DFT results

With SevenNet-0+D3(BJ) (machine-learned potential), we obtain for stannite Cu₂CdSiTe₄ a cell volume per atom of 27.2 Å³/atom. Calculations on Hf1 Zr1 in P-6m2, No. 187 (at 4.5 GPa) with MACE-MPA-0 (machine-learned potential) yield a cell volume per atom of 22.1 Å³/atom. Calculations on RuIn3 in P42/mnm with SevenNet-l3i5 (machine-learned potential) yield a cell volume per atom of 23.2 Å³/atom. Calculations on Ag1 Cs2 F6 Rb1 in Fm-3m, No. 225 with GGA-PBEsol yield a cell volume per atom of 20.4 Å³/atom. With GGA-PBEsol, we obtain for O6 Pb2 Sn1 Ti1 in Pmm2, No. 25 (-0.75% biaxial strain in the (001) plane) a cell volume per atom of 13.1 Å³/atom. Experimentally, ZrH2 (I4/mmm) at ambient pressure has a volume of 9.25 Å³/atom (diffraction). Calculations on tetragonal zirconium(II) hydride (at 8 GPa) with PW91 yield a cell volume per atom of 8.7 Å³/atom. With GFN1-xTB (tight binding), we obtain for Co3 Ni2 Si10 in C2/m, No. 12 (-2% uniaxial strain along [100]) a cell volume per atom of 14.0 Å³/atom. With EAM (force field), we obtain for Mo3 W1 in Cmmm, No. 65 (-3% uniaxial strain along [010]) a cell volume per atom of 15.6 Å³/atom. With GGA-PBE, we obtain for Cd3 Mg1 O7 Zn3 in Cm, No. 8 (+1.6% uniaxial strain along [001]) a cell volume per atom of 14.2 Å³/atom. With SevenNet-l3i5 (machine-learned potential), we obtain for Co1 Cu5 Sn6 in R-3, No. 148 (+1.5% biaxial strain in the (0001) plane) a cell volume per atom of 19.1 Å³/atom. With SevenNet-l3i5 (machine-learned potential), we obtain for C1 N1 Ta1 Ti1 in R3m, No. 160 (at 4 GPa) a cell volume per atom of 10.4 Å³/atom. With PET-OMat-S (machine-learned potential), we obtain for Co2 Ni2 Ru1 Si10 in R3m, No. 160 a cell volume per atom of 13.4 Å³/atom. In experiments on MgTe (P63mc), the volume is 33.00 Å³/atom (diffraction). With PET-MAD-S 1.6 (machine-learned potential), we obtain for wurtzite magnesium telluride a cell volume per atom of 33.8 Å³/atom. With LDA, we obtain for As1 Ga4 P3 in P-4m2, No. 115 (-2.4% biaxial strain in the (001) plane) a cell volume per atom of 19.7 Å³/atom. Calculations on La2Y2Lu2O9 in P3m1 (-2.4% uniaxial strain along [0001]) with MACE-MPA-0 (machine-learned potential) yield a cell volume per atom of 14.2 Å³/atom. With GGA-PBE, we obtain for Mn1 Ni1 O6 Ti2 in R3, No. 146 a cell volume per atom of 10.6 Å³/atom. Experimentally, Sn (I41/amd) has a volume of 27.06 Å³/atom (298 K, diffraction). Calculations on simple cubic elemental tin with optB86b-vdW yield a cell volume per atom of 28.7 Å³/atom. Calculations on inverse spinel magnesium orthostannate in Imma, No. 74 with r²SCAN yield a cell volume per atom of 11.5 Å³/atom. Calculations on Si1 Sn1 in Cm, No. 8 with PET-OMAD-S (machine-learned potential) yield a cell volume per atom of 21.1 Å³/atom. With SevenNet-l3i5+D3(BJ) (machine-learned potential), we obtain for Hg1 S2 Zn1 in P3m1, No. 156 a cell volume per atom of 22.6 Å³/atom. With PET-OMat-S (machine-learned potential), we obtain for Nb2AsP in Imm2 (+0.75% uniaxial strain along [001]) a cell volume per atom of 17.1 Å³/atom. Measurements on unstrained MgS (Fm-3m) find a volume of 17.61 Å³/atom (diffraction). With BLYP+D3, we obtain for rock-salt MgS in Fm-3m (+1.5% biaxial strain in the (001) plane) a cell volume per atom of 18.7 Å³/atom. Measurements on unstrained TiO2 (P42/mnm) find a volume of 10.39 Å³/atom (300 K, diffraction). Calculations on TiO2-II in Pbcn (-0.5% biaxial strain in the (010) plane) with GGA-PBEsol yield a cell volume per atom of 10.1 Å³/atom. With r²SCAN, we obtain for GeBiSbTe4 in I-4m2 (at 0.5 GPa) a cell volume per atom of 32.2 Å³/atom.